First-principles data

compound & space group & system & method & calculated band-gap energy [eV] & measured \\
\hline
AlGa₂P₃ & I4̄m2, No. 119 & +3% isotropic strain within the (001) plane & HSE06@PBE & 1.87 & - \\
GeBi2Sb2Te7 & P3m1 & - & r2SCAN & 0.41 & - \\
CrMo₃O₁₂ & Pm, No. 6 & - & HSE06 & 2.26 & - \\
ZrSe₂ & Pa3̄, No. 205 & - & PBE+D3(BJ) & 0.00 & ZrSe2 (C6 (CdI2 type), P-3m1): optical gap 1.2 eV (298 K) \\
GaAl₂PAs₂ & P3m1, No. 156 & (0001) plane strained biaxially by +2.25%, remaining dimensions unchanged & HSE06@PBE & 1.44 & - \\
AlCl₃ & C2/m, No. 12 & +2% isotropic strain within the (001) plane & PBE+D3(BJ) & 5.11 & - \\
C15 CaPd₂ & - & P = 1.5 GPa & PBE & 0.00 & - \\
hexagonal La₂O₃ & P3̄m1, No. 164 & - & PBEsol & 3.79 & band gap 5.5 eV (optical edge) \\
4H-SiC & P63mc & -1.5% biaxial strain in the (0001) plane & r2SCAN & 2.48 & unstrained SiC (4H, P63mc): band gap 3.23 eV (300 K) \\
PbSc₂B₂O₇ & R32, No. 155 & - & mBJ & 5.67 & - \\
Ge₇Si & P3m1, No. 156 & - & r²SCAN0 & 1.59 & - \\
CSi₉ & I4̄, No. 82 & - & HSE03 & 1.18 & - \\